Formula, Symmetry, Case, experiment, Method, Remark, Result
NaGdSSe, R3m, "(11-20) surface, 8.1 Å film", -, PBEsol, -, ionization potential 4.80 eV
AuSi3Sr(100) surface, I4mm, 6.6 Å thick film, "bulk AuSi3Sr (BaNiSn3 type, I4mm): band gap 0 eV (a metal, no gap)", r²SCAN, -, calculated band gap 0.00 eV
WMoO6, Amm2, "sheet, 2 layers", -, LAK, doubtful, ionization potential 9.00 eV
NaLi5Cl4Br2, C2/m, -, -, PBEsol, -, mean electron effective mass 0.41 electron masses
In3PAs2, P3m1, "S substituting for P, 1 in 4", -, PBEsol, -, lattice constant a 4.281 Å; lattice constant c 10.43 Å; mean distance from the doped site to its 4 nearest neighbours 2.656 Å; change in volume per atom 1.266 %
CsInI2, P-3m1, "(10-10) surface, 9.0 Å film", -, PBE, -, ionization potential 5.19 eV
As2BiCl3Pb2Sr2, Cm, -, -, PET-MAD-S 1.6 (machine-learned potential), -, volume 30.5 Å³ per atom
NiPd(11-20) surface, R-3m, 6.6 Å thick film, -, PBEsol, -, surface energy 2.06 J/m²
low cristobalite (O2Si), -, "(100) slab, 10.2 Å thick film", O2Si (phase not stated): mean surface energy 0.3 J/m², optB86b-vdW, doubtful: it includes the strain energy of another functional's geometry, surface energy 2.09 J/m²
ordered In0.25Ga0.75P, Cm, -, -, SevenNet-l3i5 (machine-learned potential), -, volume 22.3 Å³ per atom
diamond cubic Si, Fd-3m, "substitutional Sb, 1-in-54 replacement", "undoped Si (diamond structure, Fd-3m): band gap 1.1 eV (0 K)", PBEsol, -, calculated widest gap near the Fermi level 0.463 eV; calculated gap between filled and empty levels 0.000 eV
NZr2(001) surface, P4_2/mnm, 6.6 Å thick film, -, LDA, -, work function 3.30 eV
ferroelectric LiNbO3(11-20) surface, -, 7.8 Å thick film, -, HSE06@PBE, -, ionization potential 8.34 eV
PtS2Se2Zr, Pm, -, -, rev-vdW-DF2, -, formation energy -0.91 eV per atom
NiAs2, Fm-3m, -, -, PET-OMat-S (machine-learned potential), -, formation energy -0.12 eV per atom
tausonite (O3SrTi), -, "neutral missing Ti atom, 35-atom supercell, referenced to the pure elements", -, PET-OMat-S (machine-learned potential), -, formation energy 14.57 eV
hexagonal Na3P(0001) surface, -, 17.5 Å thick film, -, PBE, -, surface energy 0.32 J/m²
Al6As3P2Sb, Cm, -, -, PBEsol, -, shortest distance between two atoms 2.377 Å
In3GaSe4, Cm, "sheet, 2 layers", -, HSE06@PBE, -, calculated smallest direct gap 1.694 eV
Ge2Ir3La, P6/mmm, "neutral missing La atom, 36-atom host supercell", -, PBEsol, -, density of states within about 0.4 eV of the Fermi level 0.409 states/eV per atom
Sb2SeTe2, R3m, -, -, r2SCAN+D3(BJ), -, lattice constant a 4.198 Å; lattice constant c 30.06 Å; density 6.274 g/cm³; mean distance to the nearest neighbour 2.949 Å; mean spacing of the layers 10.02 Å
C, Fmmm, -, volume 8.74 Å³/atom (diffraction), rVV10, -, volume 9.0 Å³ per atom
CuKMoN2, P-4m2, -, -, PBE+D2, -, density of states within about 0.4 eV of the Fermi level 0.567 states/eV per atom
Al2NiPt(100) surface, Pmn2_1, 6.2 Å thick film, -, PET-OMat-S (machine-learned potential), -, surface energy 1.56 J/m²
orthorhombic GeS, Pnma, "nanosheet, 1 layer thick", "bulk GeS (Pnma): smallest direct gap 1.7 eV (single crystal, 20 K, photoreflectance)", vdW-DF-cx, -, calculated smallest direct gap 1.796 eV
CW2, P-31m, "S-on-C substitution (site 1 of 2), 1-in-9 replacement", -, r²SCAN, doubtful: it includes the strain energy of another functional's geometry, substitution energy 2.55 eV
zincblende GaP, F-43m, -, bulk modulus 88.8 GPa, PBE+D3(BJ), -, bulk modulus 86 GPa
In(100) surface, I4/mmm, 8.4 Å thick film, "In (I4/mmm): work function 4.09 eV (polycrystal, photoelectric effect)", WC, -, work function 3.95 eV
HfO6RuSr2, I4/m, "N-on-O substitution (6-fold site), dopant: N, 16.7%", -, PW91, -, density of states within about 0.4 eV of the Fermi level 0.323 states/eV per atom; spin polarisation near the Fermi level 13.42 %; net spin moment of the cell 2.224 μB; largest spin moment on one atom 1.226 μB
ordered Hf0.5Zr0.5O2(100) surface, P2_1, 10.2 Å thick film, -, PBEsol, -, electron affinity 3.86 eV
GeMgN2(11-20) surface, P3m1, 9.7 Å thick film, -, HSE06, -, ionization potential 5.65 eV
AgSbSeTe, I-4m2, -, -, LDA, -, density of states within about 0.4 eV of the Fermi level 0.403 states/eV per atom